Simulation summary

Crystal & Space group & expt. & Theory & Volume [Å³/atom] \\
\hline
Fe7Ga & I4/mmm & - & r²SCAN & 11.9 \\
SrCa$_3$P$_2$ & R$\bar{3}$m & - & HSE06+D3(BJ) & 34.4 \\
Pb$_3$CdTe$_4$ & Pmmm & - & SevenNet-l3i5 (machine-learned potential) & 33.7 \\
KZnAs & P$\bar{6}$m2 & KZnAs (P63/mmc): volume 26.43 Å³/atom (diffraction) & rSCAN & 26.2 \\
Sr$_2$SbAs$_5$ & Cm & - & r²SCAN & 27.3 \\
V$_2$CuGa & Pmmm & - & HSE06 & 13.0 \\
LaAgAlSi$_2$ & I4mm & - & rVV10 & 20.6 \\
CaSc2Se4 & I422 & - & PET-OMAD-S (machine-learned potential) & 25.8 \\